We ran HSE06 on Zr3W2 in I4/mmm and found that its mean atomic volume is 20.0 Å³/atom.
When ScBi3Ru2O9 in C2/m (at 20 gigapascals) is calculated with SevenNet-0 (machine-learned potential), the mean atomic volume is 11.7 Å³/atom.
When In7NAs6 in R3m is calculated with PBEsol, the mean atomic volume is 26.3 Å³/atom.
We ran BEEF-vdW on LaF3 (lanthanum fluoride) in P63/mmc and found that its mean atomic volume is 14.3 Å³/atom. As measured, it has a volume of 13.70 Å³/atom (diffraction).
When Ge2TeSe in P4/mmm (+0.5% uniaxial strain along [110]) is calculated with LDA, the mean atomic volume is 23.1 Å³/atom.
When HgZn3S4 in P-43m (P-42m order) is calculated with HSE06, the mean atomic volume is 21.4 Å³/atom.
When Zr2WMo in P4mm is calculated with PBEsol, the mean atomic volume is 18.4 Å³/atom.
When Sn4N5 in C2/m is calculated with MACE-MPA-0 (machine-learned potential), the mean atomic volume is 13.9 Å³/atom.
When Ni2AuIn2 in P3m1 (at 8 gigapascals) is calculated with SevenNet-0 (machine-learned potential), the mean atomic volume is 16.3 Å³/atom.
We ran r2SCAN on Mo6SnSi in P4/mmm and found that its mean atomic volume is 15.7 Å³/atom.
We ran PBEsol on Mn3Ge in Pm-3m (under uniaxial strain of -1.5% in the [001] direction) and found that its mean atomic volume is 11.6 Å³/atom.
We ran r2SCAN on FePd3Ni2 in Cmmm and found that its mean atomic volume is 13.1 Å³/atom.
When VPt5Ag2 in I4/mmm is calculated with PET-OMat-S (machine-learned potential), the mean atomic volume is 15.8 Å³/atom.
We ran r2SCAN on FeSbP in Pmn21 and found that its mean atomic volume is 16.1 Å³/atom.
We ran LDA on LiNbO3-type zinc metagermanate (at 4.5 gigapascals) and found that its mean atomic volume is 9.3 Å³/atom.
We ran r²SCAN+D3(BJ) on ZrMo2S8 in P-3m1 and found that its mean atomic volume is 25.2 Å³/atom.
We ran r2SCAN on Al3GaSe6 in Cm (+1.5% biaxial strain in the (001) plane) and found that its mean atomic volume is 28.5 Å³/atom.
We ran SevenNet-0+D3(BJ) (machine-learned potential) on In2GaBNP3 in P1 (-1% biaxial strain in the (010) plane) and found that its mean atomic volume is 17.3 Å³/atom.
When Ti2Pd3NiGe3 in Amm2 (+1.5% (001) biaxial strain) is calculated with SevenNet-l3i5 (machine-learned potential), the mean atomic volume is 15.6 Å³/atom.
We ran r2SCAN on K2Cd2STeSe in Cm and found that its mean atomic volume is 31.7 Å³/atom.
We ran r2SCAN on ZrFe5B2 in Immm (in the ferromagnetic phase) and found that its mean atomic volume is 11.2 Å³/atom.
When Ir3Al in I4/mcm is calculated with r2SCAN, the mean atomic volume is 14.1 Å³/atom.
When SrAg3Ga2 in P6/mmm is calculated with PET-OMat-S (machine-learned potential), the mean atomic volume is 21.4 Å³/atom.
We ran PET-OMat-S (machine-learned potential) on Nb3Ru4Pt in I4/mmm and found that its mean atomic volume is 15.9 Å³/atom.